* Th2NBiO [I-4m2], P substituting for N, 1 in 5: hybrid DFT (HSE06) theoretical maximum gap around the Fermi energy 0.803 eV, theoretical HOMO-LUMO gap 0.803 eV
* Lu2Ti2O7 [C2/m]: PBE0 theoretical maximum gap around the Fermi energy 6.385 eV, theoretical HOMO-LUMO gap 6.385 eV
* monoclinic InGa3As2Sb2 [C2, No. 5], Al-on-In substitution (AlIn), site fraction 1/4: evGW@r2SCAN theoretical maximum gap around the Fermi energy 0.887 eV, theoretical HOMO-LUMO gap 0.887 eV
* NaAg2BiBr6 [R3], Zn substituting for Na, 1 in 4: hybrid DFT (HSE06) theoretical maximum gap around the Fermi energy 2.200 eV, theoretical HOMO-LUMO gap 0.000 eV
* monoclinic In12Ga3Si2N13 [C2, No. 5], long dopant–dopant distance: SCAN0 (remark: doubtful) theoretical maximum gap around the Fermi energy 0.997 eV, theoretical HOMO-LUMO gap 0.997 eV
* tetragonal Ca4GeSe5 [I4, No. 79], Sn-on-Ge substitution (SnGe), site fraction 1/4: hybrid DFT (HSE06) theoretical maximum gap around the Fermi energy 2.508 eV, theoretical HOMO-LUMO gap 2.508 eV
* monoclinic Y2SiMoO8 [C2, No. 5], neutral F interstitial (F_i), supercell of 24 atoms: WC theoretical maximum gap around the Fermi energy 1.973 eV, theoretical HOMO-LUMO gap 0.000 eV
* tetragonal Sr2SnO4 [P4_2/ncm, No. 138], Ir-on-Sr substitution (IrSr), site fraction 1/8: DFT (r2SCAN) (remark: doubtful) theoretical maximum gap around the Fermi energy 0.658 eV [experimental value: undoped Sr2SnO4 (Cmce): optical gap = 4.6 eV (roughly, at an unstated temperature, by optical absorption)]